First-principles data

compound; symmetry; case; measured; functional; remark; result
RbNaPtF6; P312; -; -; GW (G₀W₀@r2SCAN); -; "calculated largest energy gap near the Fermi level 7.533 eV; calculated electronic gap between occupied and empty levels 7.533 eV"
Bi2O2BrI; -; neutral Bi vacancy (site 1 of 2) in a sheet, 24-atom cell; -; DFT-r2SCAN; -; "calculated largest energy gap near the Fermi level 2.590 eV; calculated electronic gap between occupied and empty levels 0.000 eV"
In3AlP2As2; Amm2; Hg substituting for In (site 1 of 2), 16.7% Hg; -; DFT-PBEsol; -; "calculated largest energy gap near the Fermi level 0.239 eV; calculated electronic gap between occupied and empty levels 0.000 eV"
monoclinic Na10Pd5S9O; Cm; close pair; -; vdW-DF-cx; -; "calculated largest energy gap near the Fermi level 0.925 eV; calculated electronic gap between occupied and empty levels 0.925 eV"
rhombohedral KYIn2Br6; R3; neutral Y-on-In antisite (YIn) (site 1 of 2), 30-atom cell; -; DD-PBE0; -; "calculated largest energy gap near the Fermi level 2.057 eV; total spin moment per cell 2 μ_B; largest single-site spin moment (m_max) 0.451 μ_B"
triclinic LuWO4Cl; P-1; neutral W monovacancy (VW), 28-atom cell; -; DFT-HSE06; doubtful; "calculated largest energy gap near the Fermi level 2.881 eV; calculated electronic gap between occupied and empty levels 2.881 eV; total spin moment per cell 0.000 μ_B; largest single-site spin moment (m_max) 0.572 μ_B"
orthorhombic CsRbLi4As2; Pmm2; Mg-on-Li substitution (MgLi) (site 1 of 2), 1 in 16; -; DFT-HSE06; -; "calculated largest energy gap near the Fermi level 1.035 eV; calculated electronic gap between occupied and empty levels 0.000 eV"
cubic BaSnO3; -; -; band gap = 3.1 eV (perovskite); DFT-HSE06; -; "calculated largest energy gap near the Fermi level 2.605 eV; calculated electronic gap between occupied and empty levels 2.605 eV"
monoclinic In3Ga2Al3P8; Cm; Tl-on-In substitution (TlIn) (site 2 of 3), 1 in 6; -; SCAN; -; "calculated largest energy gap near the Fermi level 1.482 eV; calculated electronic gap between occupied and empty levels 1.482 eV"
tetragonal Rb2MgMnF6; P4/mmm; Ca-on-Mg substitution (CaMg), 1 in 4; -; DFT-r2SCAN; not the ground state; "calculated largest energy gap near the Fermi level 3.313 eV; calculated electronic gap between occupied and empty levels 3.313 eV"
monoclinic AlNbO4; P2/c; neutral O monovacancy (VO) (next to 2 Al and 1 Nb), 48-atom cell; -; DFT-HSE06; -; "calculated largest energy gap near the Fermi level 2.655 eV; calculated electronic gap between occupied and empty levels 1.968 eV"
MgO2; Pa-3; Lu substituting for Mg, 1 in 16; MgO2 (Pa-3): optical gap = 4.41 eV (nanostructure, UV-Vis absorption); DD-r2SCANH; -; "calculated largest energy gap near the Fermi level 5.884 eV; calculated electronic gap between occupied and empty levels 0.000 eV; total spin moment per cell 1 μ_B; largest single-site spin moment (m_max) 0.088 μ_B"
orthorhombic Rb2Cu2HfTe4; C222; Bi-on-Te substitution (BiTe), 1 in 16; -; DFT-HSE06; -; "calculated largest energy gap near the Fermi level 0.940 eV; calculated electronic gap between occupied and empty levels 0.771 eV; total spin moment per cell 1 μ_B; largest single-site spin moment (m_max) 0.257 μ_B"
MgZn5S5Se; P3m1; Te substituting for Se, 1 in 4; -; DFT-HSE06; -; "calculated largest energy gap near the Fermi level 2.307 eV; calculated electronic gap between occupied and empty levels 2.307 eV"
chalcopyrite CuAlS2; -; Hf-on-Al substitution (HfAl), 1 in 10; undoped CuAlS2 (chalcopyrite, I-42d): band gap = 3.5 eV (direct); DFT-HSE06; -; "calculated largest energy gap near the Fermi level 1.988 eV; calculated electronic gap between occupied and empty levels 1.073 eV; total spin moment per cell 1 μ_B; largest single-site spin moment (m_max) 0.473 μ_B"
CaMn2NAs; Cmcm; neutral Mn-on-Ca antisite, 30-atom cell; -; DFT-HSE06; -; "calculated largest energy gap near the Fermi level 1.432 eV; calculated electronic gap between occupied and empty levels 1.432 eV; total spin moment per cell 5 μ_B; largest single-site spin moment (m_max) 4.240 μ_B"
trigonal SrCaSi; P31m; -; -; B1WC; doubtful; "calculated largest energy gap near the Fermi level 0.289 eV; calculated electronic gap between occupied and empty levels 0.289 eV"
ZnBi2F12; -; freestanding sheet; -; DFT-HSE06; -; "calculated largest energy gap near the Fermi level 4.744 eV; calculated electronic gap between occupied and empty levels 4.744 eV"
monoclinic Y4Al4O11; Pm; La-on-Y substitution (LaY) (site 1 of 4), 1 in 8; -; DFT-HSE06; -; "calculated largest energy gap near the Fermi level 2.908 eV; calculated electronic gap between occupied and empty levels 2.733 eV"
orthorhombic MgNb2S4; Pnnm; neutral Nb-on-Mg antisite (NbMg), 28-atom cell; -; DFT-HSE06; doubtful: a missing or small moment may come from starting with too little spin, or none; "calculated largest energy gap near the Fermi level 0.536 eV; calculated electronic gap between occupied and empty levels 0.536 eV; total spin moment per cell 1 μ_B; largest single-site spin moment (m_max) 0.660 μ_B"
tetragonal WO3; P4/nmm; -; WO3 (P21/c): band gap = 2.7 eV (indirect); HSEsol; -; "calculated largest energy gap near the Fermi level 1.708 eV; calculated electronic gap between occupied and empty levels 1.708 eV"
Ca5As4P4; C2/m; S substituting for As, 1 in 8; -; DFT-HSE06; -; "calculated largest energy gap near the Fermi level 0.617 eV; calculated electronic gap between occupied and empty levels 0.000 eV"
K2NiBr5; I4mm; -; -; r2SCAN0; doubtful; calculated largest energy gap near the Fermi level 1.900 eV
AgInSiSe4; I-4; -; -; DD-PBE0; -; "calculated largest energy gap near the Fermi level 2.198 eV; calculated electronic gap between occupied and empty levels 2.198 eV"